DFT-PBEsol predicts that LaCoAl6 (P4/mmm) has a formation energy per atom of -0.37 eV per atom.
DFT-HSE06 predicts that CsAgO (I4/mmm) (with the lattice vectors of CsAuO) has a bulk modulus B of 23 GPa.
DFT-r2SCAN predicts that tetragonal CaTiO3 (I4/mcm) ((001) biaxial strain, ε = -4.5%) has a mean atomic volume of 10.6 Å3/atom. As measured, unstrained CaTiO3 (I4/mcm) has a volume of 11.76 Å³/atom (298 K, diffraction).
rSCAN gives Tl4RuO4 (C2/m) an electronic density of states near the Fermi level (within about 0.2 eV) of 0.268 states/eV per atom, a DOS spin polarization near E_F of 80.31 % and a maximum local spin moment of 1.648 Bohr magnetons.
DFT-r2SCAN gives PdCoNi4 (Pmmm) a magnetic moment per atom of 0.86 μB/atom.
DFT-r2SCAN predicts that In3Al3S2Te4 (Cm) (with the lattice vectors of In3Ga3S2Te4) has a calculated bandgap of 1.52 eV.
HISS predicts that Sc3CoAg2 (Cmmm) (+2.4% equibiaxial strain in (001), other strain components zero) has a calculated bandgap of 0.00 eV.
GLLB-SC gives BaSrSnS4 (P2_1/m) a calculated direct band gap of 4.165 eV.
PET-OMat-S (machine-learned potential) gives Pt3Cu3Ga2 (Pmmm) a shear modulus (VRH average) of 59.44 GPa, a Hill-averaged Young's modulus of 159.8 GPa, a polycrystalline Poisson's ratio ν (Hill average) of 0.344, a longitudinal sound speed in the polycrystalline material of 4.295 km s⁻¹, a transverse elastic wave velocity in the polycrystal of 2.094 km s⁻¹ and a Debye temperature Θ_D from the average sound velocity of 290.5 K.
DFT-HSE06 predicts that In2S3 (R-3c) (+3.6% [11-20]/[1-100] shear strain) has a calculated direct band gap of 1.662 eV, a harmonic mean of the directional hole effective masses of 0.629 m_e, a strain-induced change in total energy of 2.536 meV per atom and a σ_shear of 1.019 GPa. Measurements on unstrained In2S3 (β, I41/amd) find a smallest direct gap of 2.03 eV (300 K, optical).
PBEsol+DMFT predicts that Pd7Cd (Fm-3m) has a largest screened d-shell local moment in the paramagnetic phase of 0.092 Bohr magnetons, a largest unscreened (instantaneous) d-shell local moment of 0.688 Bohr magnetons and an effective mass enhancement of 1.186.
DFT-PBEsol predicts that Ga2GeO (I-42d) has a mean atomic volume of 17.0 Å3/atom.
vdW-DF2 gives Nb5Ag3 (Cmm2) an electronic density of states near the Fermi level (within about 0.2 eV) of 0.838 states/eV per atom.
rev-vdW-DF2 predicts that Hf3Nb3Pt2 (Pmm2) (-1.5% uniaxial strain along [010]) has an electronic density of states near the Fermi level (within about 0.2 eV) of 0.649 states/eV per atom.
r2SCANh predicts that Ruddlesden–Popper Ba3Hf2S7 (I4/mmm) has a calculated direct band gap of 1.889 eV.
MACE-MPA-0 (machine-learned potential) gives NbO2 (I4_1/a) a formation energy per atom of -2.61 eV per atom. Experiment gives NbO2 (I) a formation enthalpy of -794.96 kJ/mol (single crystal, 298.15 K, oxygen bomb calorimetry).
HSE06+D3 predicts that CBr2Se4 (Pna21) (+1.5% uniaxial strain along [010]) has a mean atomic volume of 29.1 Å3/atom. In the lab, unstrained CBr2Se4 (Pna21) shows a volume of 26.82 Å³/atom (diffraction).
DFT-PBEsol gives CaSnTe2 (P4/mmm) (remark: doubtful: the gap is so narrow that the bands may be inverted) a harmonic mean of the directional hole effective masses of 0.038 m_e.
PET-OMat-S (machine-learned potential) predicts that TiTaNiAl5 (P2) (remark: without LO-TO splitting) has a highest optical phonon frequency at Γ of 383 cm^-1.
HSE12s gives Co7Au2 (P-31m) an electronic density of states near the Fermi level (within about 0.2 eV) of 0.185 states/eV per atom, a DOS spin polarization near E_F of -1.88 % and a maximum local spin moment of 2.377 Bohr magnetons.
MACE-MPA-0 (machine-learned potential) predicts that Rb2Al2PbSn (P4mm) has a lowest zone-center optical phonon frequency (negative if imaginary) of 39.20 cm^-1.
DFT (LDA) predicts that Au2CuSn (P4/mmm) has a mean atomic volume of 16.6 Å3/atom.
DFT-HSE06 gives Pd4Ag2AlZn (P4/mmm) a calculated bandgap of 0.00 eV.
DD-r2SCANH gives CO2 (P4_2/mnm) a calculated bandgap of 11.94 eV.